Computed values

At the HSE06@PBE level, orthorhombic OPb (space group Cmce) shows a computed smallest direct gap of 2.637 eV. When OPb (P4/nmm) is measured, the smallest direct gap is 2.84 eV (300 K, optical absorption).

At the PET-OMat-S (machine-learned potential) level, trigonal AuGa2 (space group P-3m1) shows a volume of 18.6 Å³/atom. In experiments on AuGa2 (Fm-3m), the volume is 18.57 Å³/atom (diffraction).

According to rev-vdW-DF2, monoclinic N3NbTi2 (space group C2/m) (ordering with C2/m symmetry, 44% of pairs unlike) (remark: doubtful: it includes the strain energy of another functional's geometry) has a formation energy of -1.71 eV/atom.

According to DFT-PBE, BaPbRu2O6 (space group I-42m) (on the lattice of SrPbRu2O6) has a magnetic moment of 0.36 μB/atom.